Calculated properties

crystal & symmetry & case & method & volume [Å³/atom] & observed \\
\hline
Ge5Si3 & No. 160 & - & DFT (r2SCAN) & 21.7 & - \\
2H-BaNiO3 & No. 194 & +1.5% biaxial strain in the (10-10) plane & optB86b-vdW & 13.4 & unstrained BaNiO3 (P63/mmc): volume 13.20 Å³/atom (diffraction) \\
HfTa2NbC4 & No. 123 & - & SevenNet-l3i5 (machine-learned potential) & 11.6 & - \\
RbCd2BO3Cl2 & No. 155 & - & DFT-PBEsol & 25.0 & - \\